First-principles data

compound; space group; system; functional; average volume per atom [Å3/atom]; experiment
WC-type ZrS; P-6m2; -; HSE06 hybrid DFT; 17.6; ZrS (P4/nmm): volume = 19.88 Å³/atom (diffraction)
GaCdNi; Amm2; -; r²SCAN+rVV10; 16.7; -
Zn4FeMn; P4/mmm; uniaxial strain ∥ [100]: -0.8%; PET-OMat-S (machine-learned potential); 13.6; -
Pd2Sc; Fddd; -; DFT-LDA; 15.7; -
Cd3ZnTe4; Amm2; -; r2SCAN meta-GGA; 33.5; -
SnInCu2Ag2; I4mm; -; DFT (PBEsol); 17.6; -
Lu2PbI2; R-3m; -0.75% biaxial strain in the (0001) plane; HSE06+D3(BJ); 32.0; -
WTa2; P4/nmm; -; GAM; 17.4; -
Ag2AcScSe4; P2/m; -; r2SCAN meta-GGA; 25.3; -
CaCu2GeTe4; I-42m; under biaxial strain of -2.4% in the (100) plane; DFT-LDA; 28.7; -
boron monosulfide (BS); R3m; -; r²SCAN+rVV10; 13.7; -
Ga3Zn3Pd2AgSr3; Cm; -; r2SCAN meta-GGA; 23.1; -